First-principles data

## Pt4AgPdPb2 (space group I4/mmm, No. 139)
PET-OMAD-S (machine-learned potential) results
bulk modulus: 161 GPa

## Cu2HgSnTe4 (space group I-42m, No. 121), +3% (100) biaxial strain
PBE0 results
remark: doubtful: the run may have ended in a false, metastable or unconverged electronic or spin state
computed smallest direct gap: 0.197 eV

## Ni3Ag2In (space group C2, No. 5), P = 10 GPa
LDA results
volume: 13 Å³ per atom

## Ga4Al3InAs6Sb2 (space group Cm, No. 8), [100] axis strained uniaxially by +1.2%
r²SCAN results
electron effective mass: 0.07 electron masses

## Sc2Ni2Se7 (space group Fd-3m)
r²SCAN results
formation energy: -0.9 eV per atom

## ScTiAg4 (space group P4/mmm, No. 123), lattice parameters set to ScTiCu4 values
PBEsol results
mean distance to the nearest neighbour: 2.626 Å
mean distance from the Ag site to its first shell of neighbours: 2.737 Å

## Rh8Fe (space group I4/mmm, No. 139), P = 4 GPa
r²SCAN results
magnetic moment: 0.2 μB per atom

## Cs2AgAuSe2 (space group P-6m2, No. 187)
r²SCAN results
remark: without LO-TO splitting
highest zone-center phonon: 148 cm⁻¹

## C2H6Cl5TaTe (space group Cmc21), at 1 GPa
r2SCAN+rVV10 results
volume: 16 Å³ per atom
experiment: C2H6Cl5TaTe (Cmc21) at ambient pressure: volume = 17.25 Å³/atom (100 K, diffraction)

## polar orthorhombic ZrO2, -1.5% (010) biaxial strain
MS1 results
remark: doubtful
electron effective mass: 1.89 electron masses

## MnGeSe4 (space group C2/m, No. 12)
r2SCAN+rVV10 results
formation energy: -0.4 eV per atom

## AgSnSb (space group P3m1, No. 156), +0.5% (0001) biaxial strain
HSE12s results
computed band gap: 0.0 eV

## AlGaPSb (space group Pm, No. 6)
HSE06 results
computed smallest direct gap: 0.660 eV

## RbRaF6 (space group P-3, No. 147)
HSE06 results
remark: doubtful: it includes the strain energy of another functional's geometry
formation energy: -1.9 eV per atom

## SnGeSi6 (space group I-4, No. 82), (100) biaxial strain, ε∥ = +2.4%, ε⊥ = 0
LDA results
computed band gap: 0.3 eV

## FePtAl2 (space group P4/mmm, No. 123)
HSE12s results
bulk modulus: 205 GPa